Computed values

compound  symmetry  system  functional  remark  result  lab value
ZrSiS4  I41/a  -  r²SCAN0  -  theoretical bandgap 2.39 eV  -
Ti2VSSe5  P3m1  -  HSE06+D3(BJ)  doubtful: the run may have ended in a false, metastable or unconverged electronic or spin state  highest spin moment of any atom 1.357 μ_B  -
monoclinic C10H10Cl4N2Pt  C2/m  under 3 GPa pressure  r²SCAN+D3(BJ)  -  volume 10.2 A^3/atom  C10H10Cl4N2Pt (C2/m) at ambient pressure: volume 11.74 Å³/atom (173 K, diffraction)
hexagonal Ge2Bi2Te5  P-3m1  -  DFT (LDA)  -  volume 29.8 A^3/atom  -
trigonal Al3CuSc2  P3m1  same cell size and shape as Sc2CuGa3  DFT-r2SCAN  -  density of electronic states g(E) within roughly 0.2 eV on either side of the Fermi level 0.361 states/eV per atom; Voigt–Reuss–Hill shear modulus 68.98 GPa; Hill-averaged Young's modulus 169.0 GPa; stiffness matrix element C11 216.2 GPa; stiffness matrix element C12 86.58 GPa; stiffness matrix element C13 60.46 GPa  -
monoclinic VW2S3Se3  Cm  +3% (100) biaxial strain  DFT-r2SCAN  -  theoretical bandgap 0.00 eV  -
MgSnSe2  P4/mmm  on the lattice of MgPbSe2  DFT-r2SCAN  -  mean nearest-neighbour distance 2.941 Å; mean distance between the tin site and the 6 closest atoms 2.949 Å  -
KMgCl3  Pm-3m  -  DFT-PBEsol  -  theoretical lowest direct bandgap 4.804 eV  -
orthorhombic Ga2CoHf  Cmcm  -  DFT-r2SCAN  doubtful: two programs disagree under PBEsol  c-axis lattice parameter 6.352 Å  -
hexagonal Cu3Ta  P-6m2  -  DFT-r2SCAN  -  enthalpy of formation 0.21 eV atom⁻¹  -
orthorhombic GaHg2PtGd4  Pmmm  ε_[010] = -2.25%, uniaxial  DFT-r2SCAN  -  volume 24.1 A^3/atom  -
BeCd3S2Se2  R3m  -  DFT-HSE06  -  theoretical lowest direct bandgap 1.877 eV  -
C14H8Te2  P21/c  -  r²SCAN+D4  -  m_h* (harmonic average over directions) 2.038 m₀  -
triclinic C4H4Cl2  P-1  -  r²SCAN+D4  -  m_h* (harmonic average over directions) 3.457 m₀  -
tetragonal In5Co4Fe  P4/mmm  [110] axis strained by +1.6%, remaining dimensions unchanged  PBEsol+DMFT  -  largest persistent d-electron local moment in the paramagnet 1.857 μ_B; maximum short-time (τ = 0) d-shell moment 2.307 μ_B  -
rhombohedral BiAlZn2O6  R3  -  DFT-PBEsol  -  electron band mass 0.20 m₀  -
trigonal Co2LaMgSb2  P-3m1  -  PBEsol+SOC  -  theoretical bandgap 0.00 eV  -
K2NaLaF6  I4/m  +1.5% biaxial strain in the (001) plane  DFT-r2SCAN  -  volume 17.9 A^3/atom  -
orthorhombic Sn3Ag3Y3SrBa2  Imm2  -1% (100) biaxial strain  DFT-HSE06  -  volume 29.4 A^3/atom  -
tetragonal In2CS  I-42d  ε_[110] = +4.5%, uniaxial  TASK  -  threshold energy for strong absorption (10 per micrometer) 2.972 eV; 589 nm reflectivity 22.60 %; real refractive index (589 nm) 2.793; imaginary part of the refractive index at 589 nm 0.214; real refractive index (193 nm) 2.190; imaginary part of the refractive index at 193 nm 2.025  -
wurtzite CdTe  -  (10-10) plane strained biaxially by +1.6%, remaining dimensions unchanged  GLLB-SC  -  electron band mass 0.08 m₀  unstrained CdTe (F-43m): electron mass 0.11 m_e (density-of-states)
ZrSe3  Cmcm  -3% biaxial strain in the (010) plane  r²SCAN+D3(BJ)  -  density of electronic states g(E) within roughly 0.2 eV on either side of the Fermi level 0.059 states/eV per atom; energy relative to the unstrained structure 19.49 meV/atom; avg. in-plane stress (+ = tension) -4.274 GPa  -
orthorhombic Cu2SrO3  Cmmm  -  SevenNet-l3i5 (machine-learned potential)  -  volume 13.6 A^3/atom  -
rhombohedral ZnHgSSe  R3m  -  DFT-PBEsol  without LO-TO splitting  ω_max(Γ) 294 cm^-1  -